Computed values

Task: estimate the r²SCAN result for MnV3NbTa [R3m].
Answer: average DOS within approximately ±0.2 eV of the Fermi level 0.422 states/eV per atom

Task: estimate the PBE+D3(BJ) result for In2Te2S [R3m].
Answer: average DOS within approximately ±0.2 eV of the Fermi level 0.300 states/eV per atom

Q: What does DFT-LDA give for tetragonal Mo2B (+1% isotropic strain within the (001) plane)?
A: The average DOS within approximately ±0.2 eV of the Fermi level is 0.739 states/eV per atom.

Q: What does LAK give for PbCdSe2 [P4/mmm]?
A: The average DOS within approximately ±0.2 eV of the Fermi level is 0.098 states/eV per atom.

Q: What does rev-vdW-DF2 give for B2NAs [P3m1] (keeping the B2NP lattice) (remark: doubtful)?
A: The average DOS within approximately ±0.2 eV of the Fermi level is 0.053 states/eV per atom.

Q: What does r²SCAN give for NbSiC2 [P3m1] (+1.5% [1-100] uniaxial strain)?
A: The average DOS within approximately ±0.2 eV of the Fermi level is 0.190 states/eV per atom.

Task: estimate the DFT-LDA result for AlSb [P4/mmm] (remark: doubtful).
Answer: average DOS within approximately ±0.2 eV of the Fermi level 0.498 states/eV per atom and mean Fermi velocity ⟨vF⟩ 9.324 10⁵ m/s

Q: What does GGA-PBEsol give for CoRh [P-6m2] (+3% isotropic strain within the (0001) plane)?
A: The average DOS within approximately ±0.2 eV of the Fermi level is 1.209 states/eV per atom, the mean Fermi velocity ⟨vF⟩ is 3.288 10⁵ m/s, the spin polarization near the Fermi level is -4.59 %, the highest spin moment of any atom is 1.964 Bohr magnetons, the strain energy per atom is 32.40 meV atom⁻¹ and the mean biaxial stress (tension positive) is 12.93 GPa.

Q: What does r²SCAN give for B2 TlMg [Pm-3m]?
A: The average DOS within approximately ±0.2 eV of the Fermi level is 0.341 states/eV per atom and the mean Fermi velocity ⟨vF⟩ is 14.56 10⁵ m/s.

Q: What does GGA-PBEsol give for a nanosheet of Mn2P2S3Te3 (strained +1% along both in-plane axes)?
A: The average DOS within approximately ±0.2 eV of the Fermi level is 0.387 states/eV per atom, the spin polarization near the Fermi level is 51.07 %, the highest spin moment of any atom is 3.799 Bohr magnetons, the strain energy per atom is 1.303 meV atom⁻¹ and the mean in-plane stress (σxx + σyy)/2 (negative in compression) is 0.755 N/m.

Q: What does GGA-PBEsol give for CuSe [F-43m]?
A: The average DOS within approximately ±0.2 eV of the Fermi level is 0.777 states/eV per atom, the mean Fermi velocity ⟨vF⟩ is 5.467 10⁵ m/s, the arithmetic mean of the Voigt and Reuss shear moduli is 10.02 GPa, the Hill-averaged Young's modulus is 28.87 GPa, the C11 is 86.90 GPa and the C12 is 77.14 GPa.

Task: estimate the GGA-PBE result for ScP2 [P6/mmm].
Answer: average DOS within approximately ±0.2 eV of the Fermi level 0.479 states/eV per atom and mean Fermi velocity ⟨vF⟩ 8.150 10⁵ m/s

Task: estimate the AM05 result for a nanosheet of ReMo2S6.
Answer: average DOS within approximately ±0.2 eV of the Fermi level 0.479 states/eV per atom

Task: estimate the LDA (VWN) result for CuF2 [P42/mnm].
Answer: average DOS within approximately ±0.2 eV of the Fermi level 1.179 states/eV per atom and highest spin moment of any atom 0.000 Bohr magnetons
When CuF2 (P21/c) is measured, the ordered moment is 0.75 μB (for Cu, at 1.9 K, by neutron diffraction, on a powder).

Task: estimate the r²SCAN result for CuAgCo [Imm2] (pressure: 6 GPa) (remark: doubtful: the average over energy may be far from the value at the Fermi level itself, and can even change the other way).
Answer: average DOS within approximately ±0.2 eV of the Fermi level 0.631 states/eV per atom

Task: estimate the r²SCAN result for EuGe2 [P6/mmm] (remark: doubtful).
Answer: average DOS within approximately ±0.2 eV of the Fermi level 0.794 states/eV per atom and spin polarization near the Fermi level 53.62 %

Task: estimate the DFT-LDA result for WNbS2Te2 [P-6m2] (sheared by +5.4% between the [11-20] and [1-100] axes).
Answer: average DOS within approximately ±0.2 eV of the Fermi level 0.597 states/eV per atom

Q: What does revPBE give for W2Si [I4/mcm] (keeping the Ta2Si lattice)?
A: The average DOS within approximately ±0.2 eV of the Fermi level is 0.645 states/eV per atom.

Q: What does GGA-PBEsol give for alpha-Fe?
A: The average DOS within approximately ±0.2 eV of the Fermi level is 0.919 states/eV per atom, the mean Fermi velocity ⟨vF⟩ is 4.121 10⁵ m/s, the spin polarization near the Fermi level is 47.15 % and the highest spin moment of any atom is 2.199 Bohr magnetons.
Measurements on it find an ordered moment of 2.22 μB (bcc, for Fe, polarised neutron diffraction).

Task: estimate the PW91 result for a nanosheet of TiSSe.
Answer: average DOS within approximately ±0.2 eV of the Fermi level 0.204 states/eV per atom

Task: estimate the GGA-PBEsol result for CuPdNiGa [F-43m].
Answer: average DOS within approximately ±0.2 eV of the Fermi level 0.545 states/eV per atom and mean Fermi velocity ⟨vF⟩ 5.515 10⁵ m/s

Task: estimate the WC result for TiHfCr2N4 [P2/m] (sheared by +2.4% between the [100] and [010] axes).
Answer: average DOS within approximately ±0.2 eV of the Fermi level 0.257 states/eV per atom, spin polarization near the Fermi level -68.09 % and highest spin moment of any atom 2.178 Bohr magnetons

Q: What does DFT-LDA give for Sc2PI [Fmmm] (at 3 GPa)?
A: The average DOS within approximately ±0.2 eV of the Fermi level is 0.622 states/eV per atom.

Q: What does AM05 give for Cu2C [Pnnm]?
A: The average DOS within approximately ±0.2 eV of the Fermi level is 0.463 states/eV per atom.